Computed values

## orthorhombic FeNi3B2 in #42, +3% uniaxial strain along [010], other dimensions held
PBEsol results
remark: not the ground state
net magnetic moment μ: 0.36 μB per atom

## Al7N2P3As2 in Imm2, +3% uniaxial strain along [001], other dimensions held
PBEsol results
strain energy per atom: 5.698 meV per atom
σ (uniaxial, tension positive): 3.518 GPa

## cubic TiNb3Li4 in #229, -1% biaxial strain in the (111) plane
MACE-MPA-0 (machine-learned potential) results
lowest zone-center optical phonon frequency (negative if imaginary): 29.23 1/cm

## orthorhombic MoWN2 in #25
r2SCAN results
near-Fermi-level density of states (DOS, window half-width ≈ 0.2 eV): 0.507 states/eV per atom
mean Fermi speed: 5.639 10⁵ m/s

## L12 FeNi3 in #221, +1.5% uniaxial strain along [001], other dimensions held
r2SCAN results
net magnetic moment μ: 1.33 μB per atom
lab value: unstrained FeNi3 (Cu3Au type, Pm-3m): saturation moment per atom 1.2 μB (0 K, ordered state)

## orthorhombic ZrTa3Ge4 in #25
LDA results
calculated E_gap: 0.00 eV

## alpha-Zr, -1.5% biaxial strain in the (10-10) plane
PET-OMat-S (machine-learned potential) results
lowest zone-center optical phonon frequency (negative if imaginary): 65.40 1/cm

## cubic K2SnWO6 in #225
r2SCAN results
formation energy: -2.19 eV/atom

## cubic IrSi2 in #225, +1.2% uniaxial strain along [001]
PET-OMAD-S (machine-learned potential) results
lowest zone-center optical phonon frequency (negative if imaginary): 261.2 1/cm

## spinel Si3N4, at 15 GPa
HSE06@PBE results
calculated direct band gap: 4.959 eV
lab value: Si3N4 (cubic spinel, Fd-3m) at ambient pressure: band gap 4.8 eV (powder, soft X-ray absorption and emission spectroscopy)

## orthorhombic Mg2Cd3O5 in #44
PBEsol results
harmonic mean of the directional hole effective masses: 1.500 m₀

## Pb2HfTiS6 in Pmm2, at 6 GPa
PBE results
a: 4.766 Å
b: 9.449 Å
length of lattice vector c: 4.966 Å
theoretical density: 6.186 g/cm3
mean NN distance: 2.426 Å
d_min(Ti–first shell): 2.154 Å